Au2AsPSe8 (P1) by B3LYP => calculated smallest direct gap 1.831 eV
InAlS2 (I4/mcm) by HSE06 hybrid DFT => volume 23 Å³/atom
Sn3O2I2 (C2/m) by SCAN+rVV10 (remark: doubtful: it includes the strain energy of another functional's geometry) => energy of formation -0.9 eV/atom
AuInPd (R-3m) by DFT (PBEsol) => lowest optical phonon at the zone centre (negative if imaginary) 30.91 cm⁻¹
Ba3ZnN2O (P4/mmm) by r2SCAN meta-GGA => energy of formation -1.3 eV/atom
AlGaSi2O6 (P31m) by r2SCAN meta-GGA => static permittivity 7
VAu4 (I4/mmm), ε_biax = -3% in the (001) plane by HSE06 hybrid DFT (remark: doubtful) => energy relative to the unstrained cell 12.34 meV/atom
Ba2Ag2Al (Immm) by HSE06 hybrid DFT => lowest optical phonon at the zone centre (negative if imaginary) 64.17 cm⁻¹
TaNb3AsSb3 (Pmm2) by r2SCAN meta-GGA => volume 20 Å³/atom
Zr6CSb (R-3) by vdW-DF-cx => volume 20 Å³/atom
Sn4Se3S (Cm) by HSE06 hybrid DFT (remark: doubtful: it includes the strain energy of another functional's geometry) => energy of mixing from SnS and SnSe in the I4/m structure 3.303 meV/atom
LuGeNO2 (Imma) by MACE-MPA-0 (machine-learned potential) => volume 11 Å³/atom
KNaAg2C4N4 (P2/m), under 4 GPa by PBE0 => calculated smallest direct gap 4.774 eV
CdSiF6 (R-3), ε_biax = -1% in the (10-10) plane by r2SCAN meta-GGA => energy relative to the unstrained cell 0.559 meV/atom, mean in-plane stress, positive in tension -0.722 GPa
CaMgAg4 (F-43m) by r2SCAN meta-GGA => density of states within about 0.2 eV of the Fermi level 0.473 states/eV per atom, Drude plasma energy (mean over directions) 5.878 eV, resistivity times mean free path, ρλ (mean over directions) 11.65 10⁻¹⁶ Ω m²
scheelite-type CaMoO4 (I41/a), +2% biaxial strain in the (001) plane by r2SCAN meta-GGA => calculated band gap 3.8 eV; vs observed: unstrained CaMoO4 (tetragonal scheelite, I41/a): band gap 3.79 eV (powder, UV-vis diffuse reflectance)
YCuMnGe2 (I-4m2) by PBEsol+SOC => density of states within about 0.2 eV of the Fermi level 0.517 states/eV per atom, largest spin moment on one atom 3.083 μB, largest orbital moment on one atom, in size 0.013 μB
HfTi5Mo2Ga4 (C2/m) by OFR2 => density of states within about 0.4 eV of the Fermi level 0.571 states/eV per atom
W3Te4S2 (P1) by HSE06 hybrid DFT (remark: doubtful) => mean electron mass 0.71 m_e
SnCd2Zn3Te6 (P3m1) by DFT (PBEsol) => volume 32 Å³/atom
Zn4S3Se (P3m1) by r2SCAN meta-GGA => lattice constant a 3.857 Å, lattice constant c 12.63 Å, density 4.455 g/cm³, mean distance to the nearest neighbour 2.347 Å
LiTiNO (P-6m2), lattice fixed to that of LiHfNO by HSE06 hybrid DFT => calculated band gap 1.5 eV
ScRhH6 (R-3m) by DFT (PBEsol) => bulk modulus 94 GPa
RbSnH2 (C2) by DFT-LDA => energy of formation -0.2 eV/atom
TiCoIrAl (Pmmm), lattice fixed to that of TiCoNiAl by r2SCAN meta-GGA => density of states within about 0.2 eV of the Fermi level 0.312 states/eV per atom, mean Fermi velocity 4.379 10⁵ m/s, spin polarisation near the Fermi level 82.19 %, largest spin moment on one atom 1.148 μB, Drude plasma energy (mean over directions) 4.028 eV, resistivity times mean free path, ρλ (mean over directions) 16.59 10⁻¹⁶ Ω m²
AgAuZnGeSe4 (I-4) by DFT-LDA => volume 23 Å³/atom
Li2BaCaBi2 (P-3m1) by r²SCANh => calculated band gap 0.9 eV
MgInAlTe4 (I-4) by SCAN (remark: doubtful: it includes the strain energy of another functional's geometry) => energy of formation -0.6 eV/atom
TiNiCuAl (F-43m) by EAM (force field) => lowest optical phonon at the zone centre (negative if imaginary) 161.7 cm⁻¹
GaVO4 (I-4), at 4 GPa by PET-MAD-S 1.6 (machine-learned potential) (remark: without LO-TO splitting) => top optical phonon 916 cm-1
β-Sn (I4_1/amd), ε_biax = +1.2% in the (100) plane by HSEsol => calculated band gap 0.0 eV; vs observed: unstrained Sn (I41/amd): band gap 0 eV (a metal, no gap)
Mo3Ni (Pm-3n), lattice fixed to that of Ta3Ni by DFT (PBEsol) => lowest optical phonon at the zone centre (negative if imaginary) 89.32 cm⁻¹